{"compound": "rock-salt ZrN", "system": "-2.4% uniaxial strain along [001]", "method": "PBEsol", "near-Fermi-level density of states (DOS, window half-width ≈ 0.2 eV) [states/eV per atom]": 0.325, "average v_F [10⁵ m/s]": 10.23}
{"compound": "monoclinic ordered Sn0.75Ge0.25", "space_group": "C2/m, No. 12", "system": "-1.5% uniaxial strain along [100]", "method": "PBE", "near-Fermi-level density of states (DOS, window half-width ≈ 0.2 eV) [states/eV per atom]": 0.433}
{"compound": "rhombohedral PdNi", "space_group": "R-3m, No. 166", "method": "PBEsol", "near-Fermi-level density of states (DOS, window half-width ≈ 0.2 eV) [states/eV per atom]": 1.533, "average v_F [10⁵ m/s]": 3.035, "spin polarization near E_F [%]": -75.10, "largest atomic spin magnetic moment [Bohr magnetons]": 0.826}
{"compound": "TaCo3", "space_group": "Pm-3m", "system": "on the lattice of TaRu3", "method": "MS2", "near-Fermi-level density of states (DOS, window half-width ≈ 0.2 eV) [states/eV per atom]": 0.374, "average v_F [10⁵ m/s]": 3.196, "spin polarization near E_F [%]": -79.57, "largest atomic spin magnetic moment [Bohr magnetons]": 0.934}
{"compound": "CdTe", "space_group": "P63/mmc", "method": "PBE+D3(BJ)", "near-Fermi-level density of states (DOS, window half-width ≈ 0.2 eV) [states/eV per atom]": 0.206, "average v_F [10⁵ m/s]": 4.948}
{"compound": "tetragonal Au4VO4", "space_group": "I-42m, No. 121", "method": "LAK", "near-Fermi-level density of states (DOS, window half-width ≈ 0.2 eV) [states/eV per atom]": 0.299}
{"compound": "orthorhombic CoAl", "space_group": "Pmm2, No. 25", "system": "-2.25% uniaxial strain along [001], other dimensions held", "method": "PBE", "near-Fermi-level density of states (DOS, window half-width ≈ 0.2 eV) [states/eV per atom]": 0.761, "spin polarization near E_F [%]": -39.98, "largest atomic spin magnetic moment [Bohr magnetons]": 1.202}
{"compound": "monoclinic Cu4Al3", "space_group": "C2/m, No. 12", "system": "+2% biaxial strain in the (001) plane, other dimensions held", "method": "LDA", "near-Fermi-level density of states (DOS, window half-width ≈ 0.2 eV) [states/eV per atom]": 0.276}
{"compound": "orthorhombic W3Ta5", "space_group": "Cmm2, No. 35", "system": "on the lattice of W3Mo5", "method": "r²SCAN", "near-Fermi-level density of states (DOS, window half-width ≈ 0.2 eV) [states/eV per atom]": 0.746}
{"compound": "trigonal NbRuCN", "space_group": "P3m1, No. 156", "method": "WC", "near-Fermi-level density of states (DOS, window half-width ≈ 0.2 eV) [states/eV per atom]": 0.639, "average v_F [10⁵ m/s]": 3.022}
{"compound": "cubic LiRhAl2", "space_group": "Fm-3m, No. 225", "method": "optB88-vdW", "near-Fermi-level density of states (DOS, window half-width ≈ 0.2 eV) [states/eV per atom]": 0.374, "average v_F [10⁵ m/s]": 8.170}
{"compound": "cubic Fe3Si", "space_group": "Pm-3m, No. 221", "method": "LDA (VWN)", "near-Fermi-level density of states (DOS, window half-width ≈ 0.2 eV) [states/eV per atom]": 1.146, "average v_F [10⁵ m/s]": 1.849, "spin polarization near E_F [%]": -42.19, "largest atomic spin magnetic moment [Bohr magnetons]": 1.936, "experiment": "Fe3Si (Fm-3m): ordered moment = 1.2 μB (for Fe)"}